| compound | symmetry | case | functional | remark | result | expt. |
|---|---|---|---|---|---|---|
| Ge3 Na1 P3 | Pmc21 | S substituting for P (site 1 of 3), substituted fraction x = 1/12 | MS2 | - | calculated largest gap near E_F 1.260 eV; calculated E_LUMO − E_HOMO 0.000 eV | undoped Ge3 Na1 P3 (Pmc21): band gap = 2.06 eV (powder, diffuse reflectance) |
| Li4BaSe2I2 | P4/mmm | Bi substituting for Se, 1 in 8 | HSE06@PBE | - | calculated largest gap near E_F 1.101 eV; calculated E_LUMO − E_HOMO 1.101 eV; total spin moment per cell 1 μB; highest spin magnetic moment among all atomic sites 0.241 μB | - |
| HfSe2 | - | P substituting for Se in a sheet, under -0.8% of biaxial strain in its plane, 7.14% P | GGA-PBEsol | doubtful: the cells may be in different spin or electronic states, so their differences needn't come from the stated change | calculated largest gap near E_F 0.296 eV | - |
| Mg2AsI | P3m1 | neutral I vacancy, under -0.75% of biaxial strain in the (0001) plane (on the ordered crystal's own axes), 36-atom cell | LDA | - | calculated largest gap near E_F 1.082 eV; calculated E_LUMO − E_HOMO 0.000 eV | - |
| w-boron nitride | - | C substituting for N, substituted fraction x = 1/18 | non-SCC DFTB (tight binding) | - | calculated largest gap near E_F 8.473 eV; calculated E_LUMO − E_HOMO 0.000 eV | undoped BN (phase not stated): band gap = 6.4 eV (300 K, indirect) |
| rutile magnesium fluoride | P42/mnm | neutral H in an interstitial position, 24-atom simulation cell | HSEsol | doubtful | calculated largest gap near E_F 3.982 eV | undoped MgF2 (P42/mnm): band gap = 12.4 eV (reflectance) |
| GaAl3P3As | Pmm2 | neutral As-on-P antisite (site 1 of 3), 32-atom cell | HSE06@PBE | doubtful | calculated largest gap near E_F 2.099 eV | - |
| germanium monoselenide | - | neutral Se monovacancy in a sheet, 36-atom simulation cell | GGA-PBEsol | - | calculated largest gap near E_F 0.679 eV; calculated E_LUMO − E_HOMO 0.679 eV | - |